| formula | symmetry | system | measured | functional | remark | average volume per atom [Å^3/atom] |
|---|---|---|---|---|---|---|
| Na3LuF6 | R3 | - | - | r²SCAN+SOC | - | 14.1 |
| tetragonal K₅AuO₂S | P4/mmm | - | - | HSE06 | - | 27.8 |
| TiV2Cr | P4/mmm | - | - | MS0 | - | 13.6 |
| cubic YZrSn₄ | F4̄3m | - | - | r2SCAN | - | 25.8 |
| CaZnGe | F-43m | - | - | r2SCAN | - | 21.6 |
| tetragonal ZnY₂ScC | P4/mmm | - | - | HSE06 | - | 21.6 |
| orthorhombic Sc₂ZnAl₃ | Pmm2 | - | - | PBEsol | - | 17.6 |
| orthorhombic SrHfO₃ | Cmcm | (001)-plane biaxial strain: +3% | - | PBEsol | - | 13.9 |
| tetragonal BaAuSn₃ | I4mm | - | volume = 27.75 Å³/atom (293 K, diffraction) | SevenNet-l3i5 (machine-learned potential) | - | 29.5 |
| LuBrI2 | P21/m | - | - | PET-OMat-S (machine-learned potential) | doubtful: it relaxed to a cell whose proportions differ from the given one's by over 8% | 45.9 |
| In5N4P | R3m | - | - | PBEsol | - | 17.2 |
| V3Zn6Al2Ga | C2/m | at 2 GPa | - | HISS | - | 13.5 |